First-principles data

Crystal, Space group, Theory, Result, experiment
L12 FePt3, -, PBE, net magnetization 0.00 μ_B/atom, "Fe0.25Pt0.75 (alloy, Fm-3m): saturation moment per atom = 0.94 μB (4.2 K, magnetization)"
NaMnCrBr6, R3, r2SCAN+U, calculated minimum direct band gap 1.64 eV, -